According to r²SCAN, tetragonal PbAg2BeS4 in I-42m has a crystallographic density D_x of 5.325 g/cm^3, a mean nearest-neighbour (NN) spacing of 2.283 Å, a unit cell dimension a of 5.385 Å, a c-axis lattice parameter of 12.05 Å and a mean bond length between the Pb site and its 4 nearest neighbours of 2.568 Å.
According to r2SCAN+D3(BJ), orthorhombic ScSe3 in Cmcm (under uniaxial strain of -2.4% in the [010] direction) has a longest Sc bond length in the first coordination shell of 2.934 Å and an average strain perpendicular to the loading direction of 0.172 %.
At the r²SCAN level, Ag3PS4 in Pmn21 (-1.2% uniaxial strain along [010]) shows a V/N of 21 Å³ per atom. Experimentally, unstrained Ag3PS4 (Pmn21) has a volume of 21.32 Å³/atom (diffraction).
At the r²SCAN level, rhombohedral CsCl3 in R-3m shows a C44 of -1.84 GPa.
At the PBEsol+DMFT level, tetragonal Ni8Ge in I4/mmm shows a highest long-lived on-site d-electron moment in the paramagnetic (PM) phase of 0.224 Bohr magnetons, a maximum instantaneous local moment of a d shell of 1.028 Bohr magnetons and a mass enhancement factor of 1.931.
At the HSE level, SrCaF4 in Cmcm shows a theoretical bandgap of 7.4 eV.
At the N12 level, orthorhombic CoAu5 in Cmmm (ferromagnetic) shows a theoretical bandgap of 0.0 eV.
According to LDA, orthorhombic AlCuIr in Imma (in the unit cell of CoCuAl) has a density of electronic states g(E) within roughly 0.2 eV on either side of the Fermi level of 0.681 states/eV per atom.
According to HSE06+D3(BJ), orthorhombic OF2 (oxygen difluoride) in Pnma (4 GPa) has a theoretical bandgap of 5.0 eV.
At the PET-OMAD-S (machine-learned potential) level, monoclinic AlInSe2 in Cm shows a bulk modulus B of 23 GPa.
At the SOGGA level, tetragonal RuCaBa2Se6 in I4/m (+2.4% biaxial strain parallel to (001), zero out-of-plane strain) shows a density of electronic states g(E) within roughly 0.2 eV on either side of the Fermi level of 0.679 states/eV per atom, a spin polarization near the Fermi level of -37.78 % and a maximum atom-resolved spin moment of 0.740 Bohr magnetons.
At the GGA-PBEsol level, orthorhombic Ni2MgO4 in Cmcm shows a density of electronic states g(E) within roughly 0.4 eV on either side of the Fermi level of 0.474 states/eV per atom, a spin polarization near the Fermi level of -6.74 % and a maximum atom-resolved spin moment of 0.617 Bohr magnetons.
According to GGA-PBEsol, rock-salt KBr in Fm-3m (-1.5% uniaxial strain along [111]) has an energy relative to the unstrained structure of 0.346 meV atom⁻¹ and a uniaxial stress (tension positive) of -0.195 GPa.
At the GGA-PBEsol level, SrAg2Sn3 in P6/mmm shows a heat of formation of -0.3 eV/atom.
At the GAM level, tetragonal Co4Rh3Ni in P4mm shows a magnetization M of 1.3 μB/atom.
At the MACE-MPA-0 (machine-learned potential) level, W3Mo4 in I4/mmm shows a polycrystalline shear modulus in the Voigt-Reuss-Hill approximation of 131.3 GPa, an E_Hill of 348.3 GPa, a C11 of 551.5 GPa, a C12 of 222.9 GPa, a C13 of 225.1 GPa and a C33 of 560.7 GPa.
According to r²SCAN, tetragonal Ta2Si (ditantalum silicide) in I4/mcm has a V/N of 16 Å³ per atom.
According to SevenNet-l3i5 (machine-learned potential), hexagonal CeSeF in P6_3/mmc (remark: without LO-TO splitting) has a highest phonon wavenumber at q = 0 (without LO–TO splitting) of 286 cm-1.
At the LDA level, tetragonal MoRuS4Cl in P4/nmm shows a density of electronic states g(E) within roughly 0.4 eV on either side of the Fermi level of 0.690 states/eV per atom.
According to revTPSS, Sn2Si2CGe3 in Cmm2 (+1.5% shear strain between [001] and [010]) has a density of electronic states g(E) within roughly 0.2 eV on either side of the Fermi level of 0.164 states/eV per atom.
According to AM05, trigonal In3Pd4Y2 in P-3m1 has a density of electronic states g(E) within roughly 0.2 eV on either side of the Fermi level of 0.459 states/eV per atom.
At the r2SCAN+D3(BJ) level, monoclinic C6H4N2Se in P2_1/c (6 GPa) shows a longest C bond length in the first coordination shell of 1.382 Å and a volumetric strain of -19.93 %.
According to HISS, WPdNi2Ge2 in P4mm has a V/N of 13 Å³ per atom.
At the rev-vdW-DF2 level, tetragonal Mn5WZr4 in P4/mmm shows a density of electronic states g(E) within roughly 0.2 eV on either side of the Fermi level of 0.908 states/eV per atom, a spin polarization near the Fermi level of -29.93 % and a maximum atom-resolved spin moment of 0.772 Bohr magnetons.
At the rVV10 level, monoclinic C3H5N5 in P2_1/c (1 GPa) shows a lowest optical phonon frequency at Γ (imaginary shown as negative) of 34.09 cm-1.
According to GGA-PBEsol, tetragonal Sc2Y6CN in P4/mmm has a theoretical bandgap of 0.0 eV.
At the r²SCAN level, tetragonal MgCaSb in I4/mmm (under uniaxial strain of -3% in the [001] direction) shows a theoretical bandgap of 0.0 eV.
At the r²SCAN level, Lu2S2Te in Immm shows a heat of formation of -2.1 eV/atom.
At the r²SCAN level, monoclinic Cu3RuCa2O6 in C2/m shows a crystallographic density D_x of 4.644 g/cm^3, a mean nearest-neighbour (NN) spacing of 1.912 Å, a unit cell dimension a of 5.777 Å, a b lattice parameter of 10.10 Å, a c-axis lattice parameter of 6.078 Å and a lattice parameter β (conventional cell) of 109.4 °.
According to M06-SX, In2ScPd3 in P4/mmm has a density of electronic states g(E) within roughly 0.2 eV on either side of the Fermi level of 0.265 states/eV per atom.
At the LAK level, orthorhombic MoTaAsSb in Imm2 shows a density of electronic states g(E) within roughly 0.2 eV on either side of the Fermi level of 0.364 states/eV per atom and an average Fermi velocity of 4.369 10⁵ m/s.
According to GFN1-xTB (tight binding), triclinic Ti7HfO16 in P1 (under uniaxial strain of +1% in the [001] direction) has a V/N of 10 Å³ per atom.